Simulation summary

According to DFT (LDA), Se incorporated on the N sublattice (site 2 of 2) in δ3-molybdenum mononitride (x_Se = 4.17%) has a N(E) within ~0.4 eV of E_F of 0.413 states/eV per atom.

According to SevenNet-l3i5 (machine-learned potential), HfZr₃V₂Re₆ [P3m1] has a heat of formation of -0.4 eV atom⁻¹.

At the PET-MAD-S 1.6+D3(BJ) (machine-learned potential) level, the (010) face of magnesium tantalate (MgTa₂O₆) [Pmn2₁] (film thickness 11.0 Å) shows a surface energy σ of 1.5 J/m^2.

At the DFT-PBEsol level, Pt incorporated on the Pd sublattice in PdCd₃ [Pm3̄m] (1 out of 8) shows an energy of substitution of 0.2 eV.

At the DFT-PBEsol level, As incorporated on the N sublattice in zinc-blende gallium nitride [F4̄3m] (1 out of 27) (remark: doubtful: it includes the strain energy of another functional's geometry) shows an energy of substitution of 3.1 eV.

At the DFT (LDA) level, a sheet of α-SnO [P4/nmm] (1 layer) shows an ionization potential of 5.5 eV. In experiments on SnO (P4/nmm), the ionisation energy is 4.65 eV (film, p-type, measured in air, photoelectron spectroscopy in air).

At the DFT-PBE level, Si incorporated on the B sublattice in CaB₂PtO₆ [R3̄] (x_Si = 12.5%) shows a net spin magnetisation per cell of 1 μ_B and a largest single-site spin moment (m_max) of 0.578 μ_B.

According to DFT-HSE06, a neutral P vacancy (next to 3 Al and 1 In) in InAl2P3 [P3m1] (24-atom cell) (remark: doubtful) has a net spin magnetisation per cell of 0.500 μ_B and a largest single-site spin moment (m_max) of 0.035 μ_B.

According to DFT-HSE06, a two-dimensional (2D) nanosheet of chromium silicon telluride (CrSiTe₃) [R3̄] (thickness of 2 layers) has a largest single-site spin moment (m_max) of 3.430 μ_B.

According to rigid-ion Morse (force field), the (100) face of zirconium titanate (ZrTiO₄) [C2] (film thickness 4.9 Å) (remark: doubtful) has a surface energy σ of 1.8 J/m^2.

At the mBJ level, Sn incorporated on the Nb sublattice in Li₂TaNbO₆ [R3] (1 out of 4) shows a net spin magnetisation per cell of 1 μ_B and a largest single-site spin moment (m_max) of 0.242 μ_B.

According to DFT-PBE, the ferroelectric lithium niobate (112̄0) surface (film thickness 5.2 Å) has an electron affinity χ of 2.8 eV. Experiment gives LiNbO3 (R3c) an electron affinity of 1.5 eV.

At the SevenNet-0 (machine-learned potential) level, the (010) face of lanthanum tantalate (LaTaO₄) [Cmc2₁] (film thickness 7.5 Å) shows a surface energy σ of 0.7 J/m^2.

According to DFT-PBE, the RbLiS (100) surface [P4/nmm] (film thickness 13.1 Å) has an electron affinity χ of 1.5 eV.

At the PBE+D3(BJ) level, zinc tungstate (ZnWO₄) [C2/c] shows a lattice parameter a of 6.463 angstrom, a b of 12.86 angstrom, a cell length c of 4.793 angstrom, a ρ of 6.989 g/cm^3, a mean nearest-neighbor separation of 1.854 angstrom and a lattice angle β of the conventional cell of 131.7 degrees. When ZnWO4 (P2/c) is measured, the density is 7.8 g/cm³ (experimental density).

At the DFT-PBEsol level, Ag substituting for Ni in B2 NiMn [Pm-3m] (1 in 16) shows a lattice parameter a of 2.887 angstrom, an average bond length at the dopant site (8 nearest neighbors) of 2.576 angstrom and a relative change in volume per atom of 1.900 %.

According to DFT-r2SCAN, the CdSiCTe (112̄0) surface [R3m] (film thickness 3.9 Å) has an ionization potential of 5.5 eV.

At the DFT (LDA) level, neutral O at an interstitial site in TiZrS₂Se₂ [P3̄m1] (24-atom supercell, referenced to the pure elements) (remark: doubtful: it includes the strain energy of another functional's geometry) shows a defect formation enthalpy ΔH_f of 0.2 eV.

According to vdW-DF-C09, BaTaAu₄Al₄ [P4mm] has a N(E) within ~0.4 eV of E_F of 0.492 states/eV per atom.

At the DFT-PBEsol level, the NiTi martensite (010) surface (film thickness 6.0 Å) shows a N(E) within ~0.2 eV of E_F of 1.335 states/eV per atom.

According to revPBE, Sn incorporated on the Al sublattice in Cu₃Al [P4/mmm] (1 out of 8) (remark: doubtful: it includes the strain energy of another functional's geometry) has an energy of substitution of 1.3 eV.

According to PET-MAD-S 1.6 (machine-learned potential), a neutral Te vacancy (next to 3 In and 3 Sb) in a sheet of InSbTe3 (20-atom cell, from the pure elements) has a defect formation enthalpy ΔH_f of 1.2 eV.

At the PET-MAD-S 1.6 (machine-learned potential) level, palladium silicide (Pd₂Si) [P6̄2m] shows a cell volume per atom of 14 Å^3/atom. Experiment gives it a volume of 13.94 Å³/atom (diffraction).

According to DFT-HSE06, N incorporated on the O sublattice (1-fold site) in tetragonal perovskite lead titanate (x_N = 16.7%) has a theoretical largest E_g near the Fermi energy of 1.528 eV, a theoretical gap between the highest occupied and lowest unoccupied levels of 0.000 eV and a largest single-site spin moment (m_max) of 0.534 μ_B.

According to DFT-PBE, S substituting for N in TaNbCN [P3m1] (1 in 9) has a N(E) within ~0.4 eV of E_F of 0.464 states/eV per atom.

At the DFT (LDA) level, a neutral vacancy on the Na sublattice in K₂NaCl₃ [P3̄m1] (in-plane biaxial strain of -1.2%, (0001) orientation (pseudocubic {111}), 24-atom simulation cell, elemental phases as reference) (remark: doubtful: it includes the strain energy of another functional's geometry) shows a defect formation enthalpy ΔH_f of 5.3 eV.

According to DFT-PBE, the hexagonal gadolinium oxide (0001) surface (film thickness 11.9 Å) has an electron affinity χ of 2.9 eV. As measured, Gd2O3 (Ia-3) has an electron affinity of 2.5 eV.

According to DFT-PBEsol, a neutral vacancy on the Ti sublattice in titanium nitride (TiN) (32-atom supercell) has an average outward displacement of the defect's nearest neighbors of 0.035 angstrom and a maximum change in position of a host atom of 0.057 angstrom.

According to DFT-PBEsol, the (10-10) surface of CrF3 [R-3c] (5.7 Å film) has a largest single-site spin moment (m_max) of 2.210 μ_B.

At the PBE+D3(BJ) level, Ga₄S₃Te₃ [Cm] shows a heat of formation of -0.3 eV atom⁻¹.

At the rev-vdW-DF2 level, a two-dimensional (2D) nanosheet of Sn₂SSe [Pmc2₁] (1-layer slab) shows an electron affinity χ of 3.4 eV.

According to DFT-r2SCAN, SrPtAs [P63/mmc] has a heat of formation of -1.2 eV atom⁻¹.